Calculations on Pb5Ti6O15(SeO3)2 [R-3m] with HSE06, on the structure from r2SCAN, of the electrons alone, at long wavelengths yield a birefringence in HSE06 of 0.235 and a refractive index in HSE06 of 2.366.
With r2SCAN meta-GGA, we obtain for RhBO3 [P6_322, No. 182] a volume of 9.2 Å³/atom.
Calculations on NiLaP [P-6m2, No. 187] with r2SCAN+rVV10 yield a density of 6.67 g/cm³, an energy above competing phases of 20 meV/atom, a cohesive energy of 5.49 eV/atom and a states at Fermi level of 0.42 per eV per atom.
Calculations on AlCrO3 [R-3] with r2SCAN+rVV10 yield a formation energy of -2.91 eV/atom.
Calculations on RhMgH [P4/mmm, No. 123] with r2SCAN meta-GGA yield a calculated band gap of 0.00 eV.
With r2SCAN meta-GGA, we obtain for ReTiSi4 [Cmmm, No. 65] a volume of 13.3 Å³/atom.
With r2SCAN+D4, we obtain for RhY3 [Pnma, No. 62] a magnetic moment of 0.14 μB/atom.
Calculations on rosiaite-type manganese(II) antimonate with derived from harmonic phonons (r2SCAN+U, with PBE+U's Born charges) yield a harmonic heat capacity per volume at 298 K by r2SCAN+U of 2.49 MJ/(m³·K).
With r2SCAN meta-GGA, we obtain for KScS2O8 [C2/m, No. 12] (remark: without LO-TO splitting) a highest zone-center phonon of 1290 cm-1.
Calculations on PbBiO2I (lead bismuth oxyiodide) [Imma, No. 74] with HSE06 hybrid DFT yield a calculated least direct gap of 2.64 eV and a density of 5.70 g/cm³.
With r2SCAN meta-GGA, we obtain for CuZrSiP [P4/nmm, No. 129] a density of 5.84 g/cm³, an energy above competing phases of 19 meV/atom and a states at Fermi level of 0.15 per eV per atom.
Calculations on beta-magnesium dihydride [Pa-3, No. 205] (temperature: 300, carriers: holes, doping: 19) with phonons at Γ and the response to a field (r2SCAN+rVV10) yield a static permittivity, as AMSET was given it of 23.1 and a polar phonon's effective energy of 75 meV.
With r2SCAN meta-GGA, we obtain for Ga4Pt [Im-3m, No. 229] a density of 8.03 g/cm³ and a states at Fermi level of 0.431 per eV per atom.
Calculations on TaBaS3 [P6_3/mmc, No. 194] with r2SCAN+rVV10 yield a density of 5.94 g/cm³, a cohesive energy of 5.74 eV/atom and a states at Fermi level of 0.225 per eV per atom. Experimentally, TaBaS3 (P63/mmc) has a density of 5.8 g/cm³ (hexagonal, BaVS3 type).
With G0W0 with spin-orbit coupling, we obtain for CdLiBS3 [P3_1, No. 144] a calculated band gap of 4.46 eV.
Calculations on CAs2O5 [P213] with r2SCAN+rVV10 yield a volume of 15.0 Å³/atom.
Calculations on AlSiP3 [Pnma, No. 62] with r2SCAN meta-GGA yield an electronic permittivity by r2SCAN of 11.99.
Calculations on TiBeSi [I41md] with r2SCAN meta-GGA yield a magnetic moment of 0.00 μB/atom.
With r2SCAN, from the optical spectrum, we obtain for Hf2NCl2 [R-3m, No. 166] (wavelength: 633, thickness: 10) a plasma energy of the free electrons of 4.54 eV.
With r2SCAN meta-GGA, we obtain for TiBiSbO6 [P312, No. 149] a largest longitudinal piezoelectric stress coefficient of 0.37 C/m², a largest longitudinal piezoelectric strain coefficient of 4.5 pC/N, a largest longitudinal piezoelectric voltage coefficient of 12.6 mV m/N, a largest piezoelectric shear coefficient of 13.6 pC/N, a hydrostatic piezoelectric coefficient of 0.0 pC/N and a largest coupling of a longitudinal thickness vibration of 0.1 %.
Calculations on LaBr3Cl2O4 [C2/m, No. 12] with r2SCAN, on the structure from r2SCAN yield an electronic permittivity in r2SCAN of 4.10.
With AMSET in r2SCAN with spin-orbit coupling, we obtain for MgCa2Te2I2 [R-3m, No. 166] (temperature: 300, carriers: holes, doping: 19) a Seebeck coefficient with 10¹⁹ holes per cm³ at 300 K by AMSET of 341 μV/K.
Calculations on PtPb [P63/mmc] with r2SCAN meta-GGA yield a formation energy of -0.31 eV/atom. When it is measured, the formation enthalpy is -69 kJ/mol (give or take 0.034, by direct synthesis calorimetry).
Calculations on RhCaLiH6 [F-43m, No. 216] with at 1064 nm, r2SCAN carried to HSE06's gap by Miller's rule yield a largest d for like polarisations at 1064 nm of 2.61 pm/V, a powder's d at 1064 nm of 1.91 pm/V, a phase-matched d²/n³ at 1064 nm of 0.00 pm²/V² and a phase-matched effective d at 1064 nm in the best direction of 0.00 pm/V.